Computed values

SiO2 (P6222) by LDA => lattice constant a 5.042 Å, lattice constant c 5.529 Å, density 2.459 g/cm³, mean distance to the nearest neighbour 1.605 Å, shortest distance from Si to its first shell of neighbours 1.605 Å, longest distance from Si to its first shell of neighbours 1.605 Å; vs experimental value: a = 5.01, c = 5.47 Å (β-quartz), density 2.533 g/cm³ (β-quartz)
V₂MoS₆ (#136) by GGA-PBEsol => density of states within about 0.4 eV of the Fermi level 0.682 states/eV per atom
NaCrN₂ (#122), -0.8% biaxial strain in the (001) plane by GGA-PBE => net moment 0.24 μB/atom
spinel MgSc₂S₄, +3% biaxial strain in the (001) plane by GGA-PBEsol => theoretical band gap 1.41 eV; vs experimental value: unstrained MgSc2S4 (Fd-3m): band gap 3.0 eV (powder, 300 K, optical)
GeS (#225), on the lattice of GeSe by GGA-PBEsol => mean distance to the nearest neighbour 2.780 Å, mean distance from the S site to its 6 nearest neighbours 2.780 Å
MgCdSSe (#160), +1.2% uniaxial strain along [0001] by GGA-PBEsol => mean transverse strain -0.359 %
Ta₄WNbC₆ (#156) by PET-OMAD-S (machine-learned potential) => energy of formation -0.53 eV/atom
Sn₂Ge₂SSe₃ (#6), -2.4% uniaxial strain along [100] by rev-vdW-DF2 => lattice constant a 4.262 Å, lattice constant b 4.058 Å, lattice constant c 11.41 Å, density 5.483 g/cm³, mean distance to the nearest neighbour 2.609 Å, shortest distance from Ge to its first shell of neighbours 2.435 Å
SnGe₃ (#160), +2% uniaxial strain along [0001] by GGA-PBEsol => volume 26.1 Å³/atom
elpasolite Cs₂NaBiF₆ (#225) by GGA-PBE => Poisson's ratio (Hill average) 0.278, longitudinal speed of sound in a polycrystal 3.190 km/s, transverse speed of sound in a polycrystal 1.769 km/s, elastic Debye temperature 214.8 K
Fe₃Co₂Pt (#10), +1.5% biaxial strain in the (001) plane, other dimensions held by GGA-PBE => density of states within about 0.2 eV of the Fermi level 0.753 states/eV per atom, spin polarisation near the Fermi level -56.12 %, largest spin moment on one atom 2.793 μB, energy relative to the unstrained cell 7.093 meV/atom, mean in-plane stress, positive in tension 6.239 GPa
NaCoTi₂O₆ (#99) by PBE+U => volume 13.6 Å³/atom
cinnabar-type CdTe (P3121), -3% biaxial strain in the (10-10) plane by GGA-PBE => volume 31.0 Å³/atom; vs experimental value: unstrained CdTe (F-43m): volume 34.01 Å³/atom (diffraction)
GeSb₂S₄ (#160), +1% uniaxial strain along [0001] by PBEsol0 => theoretical smallest direct gap 0.891 eV
HfZr₃O₈ (#65) by GGA-PBE => volume 13.0 Å³/atom
YRu₃AlSi (#194) by LDA (VWN) => theoretical band gap 0.00 eV
wurtzite InP (#186) by SevenNet-l3i5 (machine-learned potential) => elastic constant C44 32.14 GPa, Poisson's ratio (Hill average) 0.255, Vickers hardness (empirical estimate) 5.344 GPa, longitudinal speed of sound in a polycrystal 4.847 km/s, transverse speed of sound in a polycrystal 2.781 km/s, elastic Debye temperature 308.7 K; vs experimental value: InP (F-43m): Poisson's ratio 0.292 (isotropic average of measured elastic constants), longitudinal speed of sound 5.13 km/s, Debye temperature 321 K; InP (zincblende, F-43m): hardness 520 kgf/mm², transverse speed of sound 3.103 km/s (300 K, one of two shear modes)
Lu2S3 (R-3c), +1% uniaxial strain along [11-20] by optB88-vdW => theoretical band gap 2.25 eV; vs experimental value: unstrained Lu2S3 (R-3c): band gap 3.2 eV
Sc2InAl3N6 (Amm2) by PET-MAD-S 1.6 (machine-learned potential) (remark: without LO-TO splitting) => top optical phonon 744 cm-1
Ca₂SiO₄ (#14), -1.5% uniaxial strain along [100] by GGA-PBEsol => longest distance from Ca to its first shell of neighbours 2.601 Å, mean transverse strain 0.517 %
Ni4GeSi3 (Pm) by RPBE => density of states within about 0.2 eV of the Fermi level 0.299 states/eV per atom
LaSb₅O₁₂ (#166), +1% biaxial strain in the (0001) plane by GGA-PBEsol => strain normal to the (0001) plane -0.649 %
InGa₃S₄ (#156), -1% biaxial strain in the (0001) plane by PBEsol+D3(BJ) => theoretical smallest direct gap 1.499 eV
Sr₂HfTiO₆ (#25), -1% uniaxial strain along [010] by GGA-PBEsol => volume 12.9 Å³/atom